Crystal & Symmetry & System & Theory & Remark & Result & observed \\
\hline
WNbTe4 & P-3m1 & neutral vacancy on the Nb sublattice, 48-atom cell, from the pure elements & MACE-MPA-0 (machine-learned potential) & doubtful: it includes the strain energy of another functional's geometry & E_form 2.76 eV & - \\
Ir8BaP4 & P-1 & Te substitutional on P, 1 in 8 & r2SCAN & - & a-axis lattice constant 3.989 angstrom; cell parameter along the b axis 7.737 angstrom; lattice constant c 7.634 angstrom; ⟨dNN⟩ (dopant site, 5-fold coordination) 2.541 angstrom; atomic volume change ΔΩ/Ω0 2.859 % & - \\
MnNi5 & Cmmm & (100) surface, 3.5 Å film & r2SCAN & - & work function φ 4.55 eV & - \\
Rh5Sc6Ge & Immm & - & HSE03 & - & computed band-gap energy 0.00 eV & - \\
ordered Mg3In0.5Al0.5 & P4/mmm & Sn substitutional on Mg (next to 4 In and 8 Mg), 1 in 24 & r2SCAN & - & density of states within about 0.4 eV of the Fermi energy 0.396 states/eV per atom & - \\
InScYN3 & Pmmn & Pb substitutional on In, 1 in 8 & HSE06 & - & computed largest energy gap near the Fermi level 1.315 eV; computed highest occupied to lowest unoccupied eigenvalue gap 0.000 eV & - \\
CuAg4(100) surface & P4/nmm & 8.6 Å film & HSE12 & doubtful: it includes the strain energy of another functional's geometry & E_surf 1.00 J m-2 & - \\
6R-tantalum disulphide & - & Na substitutional on Ta (site 2 of 2), 1 in 8 & HSE06 & - & density of states within about 0.4 eV of the Fermi energy 0.398 states/eV per atom & - \\
Rh6LaGe4 & P-6m2 & neutral N at an interstitial site, 33-atom cell & HSE06 & - & density of states within about 0.4 eV of the Fermi energy 0.293 states/eV per atom & - \\
InCu5Au6(001) surface & P2/m & 19.9 Å film & r2SCAN & - & E_surf 1.23 J m-2 & - \\
Y3NdS6 & P21/m & - & PBEsol & - & heat of formation -2.16 eV atom⁻¹ & - \\
Hf3Te & I-4 & - & optPBE-vdW & - & cell volume per atom 22.4 Å3/atom & - \\
MnSbSe2Br & Pnma & (010) surface, 7.9 Å film & HSE06 & not the ground state & E_surf 0.27 J m-2 & - \\
lead monotelluride (PbTe) & P63/mmc & (11-20) surface plane, 9.0 Å film & PBEsol & - & VBM depth below vacuum 4.50 eV & PbTe (Fm-3m): ionisation energy = 4.9 eV (photoemission threshold) \\
PtTa2(101) surface & I4/mcm & 12.0 Å film & PBEsol & - & E_surf 2.82 J m-2 & - \\
GaRbPH(11-20) surface & P3m1 & 5.9 Å film & PBEsol & - & VBM depth below vacuum 3.60 eV & - \\
HfCu2 & I4/mmm & (110) surface, 9.2 Å film & PET-OMat-S (machine-learned potential) & - & E_surf 1.50 J m-2 & - \\
cubic barium metastannate & - & - & PBEsol & - & computed band-gap energy 0.86 eV & band gap = 3.1 eV (perovskite) \\
Co3CsO6 & C2/m & - & LDA & doubtful: the smearing may have much effect on the result & spin polarization near the Fermi level -40.19 %; maximum atom-resolved spin moment 0.451 μB & - \\
Ga3Mn & P42/mnm & - & MACE-MPA-0 (machine-learned potential) & - & lowest optical phonon frequency at Γ (imaginary shown as negative) 48.53 cm-1 & - \\
ordered Sn0.5Si2.5N4 & Pm & B substitutional on Si (site 5 of 5), 1 in 10 & r2SCAN & - & total spin moment per cell 1 μB & - \\
magnesium aluminium oxide (MgAl2O4) & I41/amd & W substitutional on Mg, 1 in 4 & PBEsol & - & total spin moment per cell 4 μB; maximum atom-resolved spin moment 2.631 μB & - \\
Ir7Nb & Fm-3m & Ru substitutional on Ir (next to 12 Ir), 1 in 28 & HSE06 & doubtful & ΔE_sub -0.23 eV & - \\
ordered Cs0.5Rb0.5YSe2 & P-6m2 & neutral vacancy on the Se sublattice (site 2 of 2), 32-atom cell & LDA & - & total spin moment per cell 0.000 μB; maximum atom-resolved spin moment 0.000 μB & - \\
yttrium hypocarbide electride(11-20) surface & - & 5.3 Å film & SG4 & - & work function φ 2.84 eV & Y2C (R-3m): work function = 2.9 eV (polycrystal, photoelectron spectroscopy) \\
Hf3TaFe4 & P4/mmm & (110) surface, 4.3 Å film & PBEsol & - & E_surf 2.31 J m-2 & - \\
dititanium trisulfide (Ti2S3) & P-31c & neutral native S interstitial, 40-atom cell & r2SCAN & - & density of states within about 0.4 eV of the Fermi energy 0.509 states/eV per atom & - \\
BaInSb & Pnma & Bi substituting for Sb, 1 in 8 & AM05 & doubtful: it includes the strain energy of another functional's geometry & ΔE_sub 0.27 eV & - \\
ordered HfS0.5Se1.5 & - & neutral vacancy on the Se sublattice (site 2 of 3) in a sheet, 36-atom cell & r2SCAN & - & computed largest energy gap near the Fermi level 1.359 eV; computed highest occupied to lowest unoccupied eigenvalue gap 0.000 eV & - \\
Cr3Si-type SnMo3 & - & Ga substitutional on Mo, 1 in 24 & r2SCAN & - & ΔE_sub 1.12 eV & - \\
ZrRuCo2B & P4/mmm & - & r²SCAN+rVV10 & - & density of states within about 0.4 eV of the Fermi energy 0.369 states/eV per atom; spin polarization near the Fermi level -38.24 %; maximum atom-resolved spin moment 0.760 μB & - \\
ZnNiCoGe & F-43m & - & BEEF-vdW & - & density of states within about 0.2 eV of the Fermi energy 0.626 states/eV per atom; average Fermi velocity 3.892 10⁵ m/s; spin polarization near the Fermi level -26.86 %; maximum atom-resolved spin moment 0.713 μB & - \\